{"compound": "AlPSe4", "space_group": "I-4", "method": "MACE-MPA-0 (machine-learned potential)", "volume [Å³ per atom]": 28.1}
{"compound": "Na3TeF", "space_group": "Pm-3m", "method": "HSE06 hybrid DFT", "volume [Å³ per atom]": 20.6}
{"compound": "ZrSn3Se8", "space_group": "R-3m", "method": "r²SCAN+D3(BJ)", "volume [Å³ per atom]": 26.6}
{"compound": "Ti3MoS2Se6", "space_group": "Pmm2", "method": "r²SCAN+D3(BJ)", "volume [Å³ per atom]": 20.9}
{"compound": "CdZn3Se4", "space_group": "Amm2", "method": "DFT (PBEsol)", "volume [Å³ per atom]": 25.0}
{"compound": "AlZr2Ti", "space_group": "P4/mmm", "method": "DFT (PBEsol)", "volume [Å³ per atom]": 19.3}
{"compound": "W2GaC", "space_group": "P63/mmc", "system": "at 6 GPa", "method": "r2SCAN meta-GGA", "volume [Å³ per atom]": 12.9}
{"compound": "Rh2Sb", "space_group": "P63/mmc", "method": "DFT-LDA", "volume [Å³ per atom]": 17.2, "experimental value": "Rh2Sb (Pnma): volume 15.89 Å³/atom (diffraction)"}
{"compound": "iron thiochromite (FeCr2S4)", "space_group": "C2/m", "system": "at 3 GPa", "method": "r²SCAN-L", "volume [Å³ per atom]": 13.4, "experimental value": "FeCr2S4 (Fd-3m) at ambient pressure: volume 17.83 Å³/atom (diffraction)"}
{"compound": "Mg2CdZnTe3Se", "space_group": "Pmm2", "method": "r2SCAN meta-GGA", "volume [Å³ per atom]": 30.9}
{"compound": "Rb2HgGeSe4", "space_group": "I-42m", "system": "-0.5% biaxial strain in the (100) plane", "method": "r2SCAN meta-GGA", "volume [Å³ per atom]": 30.0}
{"compound": "MgPd5", "space_group": "Cmmm", "system": "+2.4% biaxial strain in the (001) plane", "method": "HISS", "volume [Å³ per atom]": 15.3}
{"compound": "InCu2Sb", "space_group": "Pmmm", "method": "DFT (PBEsol)", "volume [Å³ per atom]": 19.0}
{"compound": "K2AuH5", "space_group": "I4mm", "method": "PBEsol+D3", "volume [Å³ per atom]": 16.1}
{"compound": "Sr2Au", "space_group": "Fm-3m", "method": "DFT (PBEsol)", "volume [Å³ per atom]": 35.7}
{"compound": "bismuth oxyselenide (Bi2O2Se)", "space_group": "I4/mmm", "system": "at 10 GPa", "method": "mBEEF", "volume [Å³ per atom]": 16.9, "experimental value": "Bi2O2Se (I4/mmm) at ambient pressure: volume 18.49 Å³/atom (diffraction)"}